First-principles data

ZrSi (space group F-43m)
functional: HSE06
theoretical E$_{gap}$: 0.42 eV
lab value: ZrSi (B27, Pnma): band gap = 0 eV (metallic, no gap)

orthorhombic Br$_2$O$_4$Sr (space group Ccce)
functional: r²SCAN+D3(BJ)
lowest optical-branch frequency at the BZ center (negative for an imaginary mode): 74.62 cm-1

FeCo5Ge2 (space group I4/mmm)
functional: PBEsol
enthalpy of formation: -0.10 eV atom⁻¹

rhombohedral BiLiSSe (space group R3m)
functional: PBEsol
enthalpy of formation: -0.76 eV atom⁻¹

trigonal Mn$_2$P$_2$Sr (space group P$\bar{3}$m1), at the lattice parameters of CaMn$_2$P$_2$
functional: LDA+U
theoretical E$_{gap}$: 0.00 eV

scheelite-type ScVO4 (space group I41/a), +2% biaxial strain in the (110) plane, other dimensions held
functional: r²SCAN
remark: without LO-TO splitting
highest optical phonon frequency at Γ: 822 cm-1
lab value: unstrained ScVO4 (I41/a): highest zone-centre phonon = 826.1 cm⁻¹ (powder, Raman)

tetragonal Pd$_2$ScZn (space group P4/mmm)
functional: rVV10
mean atomic volume: 16.5 Å^3/atom

cubic ScV$_4$W (space group F$\bar{4}$3m)
functional: HSE06
remark: without LO-TO splitting
highest optical phonon frequency at Γ: 280 cm-1

orthorhombic BaS$_3$ (space group Cmcm)
functional: r²SCAN
enthalpy of formation: -1.26 eV atom⁻¹

monoclinic IrN$_2$ (space group P2$_1$/c), (010) biaxial strain, ε = -1.2%
functional: CHGNet 0.3.0 (machine-learned potential)
remark: doubtful
ΔE vs. the undeformed cell: 3.415 meV/atom
average in-plane stress (tensile positive): -5.443 GPa

rhombohedral As$_2$Se$_3$ (space group R$\bar{3}$m), (0001) biaxial strain, ε = +1.2%
functional: HSE06+D3
mean atomic volume: 23.1 Å^3/atom
lab value: unstrained As2Se3 (P21/c): volume = 25.93 Å³/atom (diffraction)

B1 InN, +0.5% [111] uniaxial strain
functional: PBEsol
mean atomic volume: 12.6 Å^3/atom
lab value: unstrained InN (P63mc): volume = 15.39 Å³/atom (diffraction)

full-Heusler Pd$_2$ScSn
functional: rev-vdW-DF2
average DOS within approximately ±0.2 eV of the Fermi level: 0.504 states/eV per atom
mean magnitude of the group velocity on the Fermi surface: 4.882 10⁵ m/s

monoclinic Ag$_3$NiPd (space group P2/m)
functional: PBEsol
lattice parameter along the a axis: 4.802 Å
cell parameter along the b axis: 2.777 Å
c lattice constant: 11.32 Å
calculated density: 10.86 g/cm3
mean nearest-neighbour (NN) spacing: 2.692 Å
cell angle beta (conventional cell): 97.94 deg

tetragonal CuNbNi (space group I4mm)
functional: MACE-MPA-0 (machine-learned potential)
lowest optical-branch frequency at the BZ center (negative for an imaginary mode): 171.7 cm-1

hexagonal LaMg$_3$ (space group P6$_3$/mmc)
functional: HSE06
mean atomic volume: 27.7 Å^3/atom
lab value: LaMg3 (Fm-3m): volume = 26.29 Å³/atom (diffraction)

Li2Tl2STe3 (space group C2)
functional: GW (G0W0@r²SCAN)
theoretical E$_{gap}$: 1.53 eV

In2Al2SbAs3 (space group P-4m2), +1.5% uniaxial strain along [001]
functional: vdW-DF3-opt2
mean atomic volume: 27.5 Å^3/atom

cubic Nb$_3$Ru (space group Fm$\bar{3}$m), pressurized to 10 GPa
functional: SCAN
mean atomic volume: 15.8 Å^3/atom

tetragonal CaO$_2$PbS (space group P4mm), at the lattice parameters of CaSnO$_2$S
functional: rMS-RPBEl
theoretical E$_g$^dir: 0.234 eV

orthorhombic AlGeMn (space group Pnma)
functional: r²SCAN
remark: without LO-TO splitting
highest optical phonon frequency at Γ: 452 cm-1

rhombohedral CdPb$_3$Se$_3$Te (space group R3m)
functional: r²SCAN
reciprocal of the direction-averaged inverse hole effective mass: 0.304 m₀

orthorhombic ordered AlP$_{0.2}$As$_{0.6}$Sb$_{0.2}$ (space group Imm2)
functional: PBEsol
enthalpy of formation: -0.37 eV atom⁻¹

Zn4CsP2As (space group P4/mmm, tetragonal)
functional: MACE-MPA-0 (machine-learned potential)
elastic stiffness coefficient c$_{44}$: 14.34 GPa
ν (Hill average): 0.280
polycrystalline longitudinal sound velocity: 3.288 km/s
transverse sound velocity v$_t$ of the polycrystalline aggregate: 1.818 km/s
Θ$_D$ (elastic): 212.2 K

rhombohedral CuPd (space group R$\bar{3}$m)
functional: PET-MAD-S 1.6 (machine-learned potential)
enthalpy of formation: -0.09 eV atom⁻¹
lab value: CuPd (Pm-3m): formation enthalpy = -25.3 kJ/mol, or -0.131 eV/atom

rhombohedral AgF$_2$K (space group R$\bar{3}$m)
functional: r²SCAN
remark: without LO-TO splitting
highest optical phonon frequency at Γ: 473 cm-1

trigonal AuNi$_3$Sn$_2$ (space group P$\bar{3}$m1)
functional: LDA
mean atomic volume: 14.4 Å^3/atom

monoclinic AgBr$_3$Pb (space group Pm)
functional: r²SCAN+rVV10
remark: doubtful
reciprocal of the direction-averaged inverse hole effective mass: 1.125 m₀

cubic Au$_2$S (space group Pn$\bar{3}$m), +1.6% [111] uniaxial strain, lateral dimensions fixed
functional: DD-r²SCANH
theoretical E$_{gap}$: 3.23 eV

orthorhombic Nb$_5$Ni (space group Cmmm), (001) biaxial strain, ε = +2%
functional: PBEsol
remark: without LO-TO splitting
highest optical phonon frequency at Γ: 249 cm-1

Ir2NiAgAl4 (space group Cmmm)
functional: HSE06
average DOS within approximately ±0.2 eV of the Fermi level: 0.189 states/eV per atom
polycrystalline shear modulus in the Voigt-Reuss-Hill approximation: 78.04 GPa
Hill-averaged Young's modulus: 204.7 GPa
ν (Hill average): 0.312
polycrystalline longitudinal sound velocity: 5.331 km/s
transverse sound velocity v$_t$ of the polycrystalline aggregate: 2.788 km/s

orthorhombic AgCdLa$_4$Mg$_6$ (space group Fmm2)
functional: SevenNet-l3i5 (machine-learned potential)
lowest optical-branch frequency at the BZ center (negative for an imaginary mode): -55.39 cm-1